- Li4MgGeO4 [C2/m]: DFT (PBEsol) calculated VBM–CBM gap 0.4 eV
- Fe₃Co₂Mn [#164], biaxial ε_∥ = +1%, (0001) plane: revPBE calculated VBM–CBM gap 0.0 eV
- TiMoAlC [#164], biaxial ε_∥ = +1%, (0001) plane: PBE+rVV10L calculated VBM–CBM gap 0.0 eV
- Tl₆SiGeF₁₄ [#65]: HSE06@PBE calculated VBM–CBM gap 4.7 eV
- NaMgPt₄ [#174]: optB88-vdW calculated VBM–CBM gap 0.0 eV
- CaF2 [Fm-3m]: HSE06 hybrid DFT calculated VBM–CBM gap 9.4 eV; vs expt.: band gap = 12.6 eV
- Ba₃HfTi₂O₉ [#25]: B3LYP calculated VBM–CBM gap 3.9 eV
- VCr2AlO6 [R3]: HSEsol (remark: not the ground state) calculated VBM–CBM gap 3.1 eV
- FeIr₃ [#221]: DFT (PBE) (remark: not the ground state) calculated VBM–CBM gap 0.0 eV
- ScGe₂SbTe₅ [#156]: DFT-LDA calculated VBM–CBM gap 0.4 eV
- ordered Mg₀.₅Zn₀.₅O [#160], biaxial ε_∥ = -4.5%, (0001) plane: HSE06@PBE calculated VBM–CBM gap 3.4 eV; vs expt.: Mg0.5Zn0.5O (alloy, P63mc): band gap = 4.5 eV (film)
- TiCo2Ni [P4/mmm], +0.8% biaxial strain in the (100) plane: DFT-LDA calculated VBM–CBM gap 0.0 eV